Simulation summary

Pb<sub>2</sub>HfSnO<sub>6</sub> in Pmm2 / DFT (LDA) / theoretical direct band gap 2.442 eV
InAlPAs in P3m1 / DFT-PBE / theoretical direct band gap 1.059 eV
Ga5AlAs6 in R3, +1.2% biaxial strain in the (0001) plane / DFT-PBE / theoretical direct band gap 0.264 eV
Tl<sub>2</sub>ClI in Amm2 / WC / theoretical direct band gap 1.601 eV
ScSi<sub>2</sub>TaO<sub>8</sub> in I-4m2, (110) in-plane biaxial strain of +0.75% / DFT-PBEsol / theoretical direct band gap 3.909 eV
Zn2Hg2Se3Te in Pm, at 8 GPa / hybrid DFT (HSE06) / theoretical direct band gap 1.166 eV
Ga<sub>3</sub>AlO<sub>6</sub> in R3, (0001) in-plane biaxial strain of +1% / PBE0@PBE / theoretical direct band gap 5.286 eV [lab value: Al0.5Ga1.5O3 (alloy, monoclinic beta, C2/m): band gap = 5.15 eV (film, XPS energy loss onset)]
anti-Ruddlesden–Popper Ba<sub>4</sub>As<sub>2</sub>O in I4/mmm / GLLB-SC / theoretical direct band gap 1.905 eV
GeSi<sub>3</sub>O<sub>8</sub> in P3, +1.6% strain applied along the [0001] axis / DFT (LDA) / theoretical direct band gap 4.804 eV
Ba<sub>2</sub>TiPbO<sub>6</sub> in P4/mmm / HSEsol / theoretical direct band gap 2.059 eV
CaCu2S2 in I4/mmm / AM05 / theoretical direct band gap 0.967 eV
Te in P3<sub>1</sub>21 / DFT-PBE / theoretical direct band gap 0.326 eV [lab value: band gap = 0.33 eV]